- body-centered orthorhombic BeH2: PBE0 calculated band gap Eg 7.40 eV
- rock salt VO (Fm-3m), geometry: r2SCAN+U: LC-ωPBE calculated band gap Eg 9.06 eV
- triclinic Ba2B10O17 (P-1): GGA-PBE (remark: it relaxed far from the starting structure) calculated band gap Eg 5.69 eV
- orthorhombic Ba2In2Se5 (Pbca): HSE calculated band gap Eg 2.37 eV
- rock salt NaBr (Fm-3m), r2SCAN+rVV10 optimized structure: TASK calculated band gap Eg 7.58 eV [experiment: band gap 7.7 eV (single crystal)]
- monoclinic Pb5S2I6 (C2/m), r2SCAN+rVV10 optimized structure: G₀W₀@PBE calculated band gap Eg 2.56 eV [experiment: band gap 1.73 eV (diffuse reflectance)]
- hexagonal Ni2Mo3O8 (P63mc): HSE06+D3 (remark: D3 may have made this false) calculated band gap Eg 2.84 eV [experiment: band gap 1.7 eV (polar hexagonal A2Mo3O8 (kamiokite type), single crystal, optical transmittance)]
- orthorhombic CsErZnSe3 (Cmcm), r2SCAN+rVV10 optimized structure: r2SCANh (remark: 4f levels left out) calculated band gap Eg 3.16 eV [experiment: optical gap 2.56 eV (for the face normal to the 10.9 Å axis, at an unstated temperature, by optical absorption, on a single crystal)]